Calculated properties

1. orthorhombic MgO3Ti (Cmcm), on the lattice of MgSiO3: DD-r2SCANH calculated minimum vertical band gap 4.003 eV [experiment: unstrained MgO3Ti (geikielite, R-3): band gap = 3.7 eV]
2. FeSi-type GaPd: DFT-PBEsol volume 14.5 Å³/atom [experiment: volume = 14.68 Å³/atom (295 K, diffraction)]
3. tetragonal InP (P4_2/mnm): QSGW calculated minimum vertical band gap 1.488 eV [experiment: InP (cubic (-43m), F-43m): band gap = 1.35 eV]
4. orthorhombic Ba2O5Y2 (Ima2): B3LYP+SOC calculated band gap E_g 4.43 eV
5. TaTi2Mo3 (P4/mmm): LDA+SOC density of states within about 0.2 eV of the Fermi energy 1.503 states/eV per atom
6. tetragonal ordered ZrGe0.5Sn0.5O4 (I-4): DD-RSH-CAM calculated band gap E_g 6.62 eV
7. tetragonal Hf3MoN4 (I4/mmm): PET-OMAD-S (machine-learned potential) formation energy -1.54 eV per atom
8. rhombohedral ordered Ga0.4Al0.2In0.4Sb (R3m): DFT-PBEsol lowest optical-branch frequency at the BZ center (negative for an imaginary mode) 27.41 cm⁻¹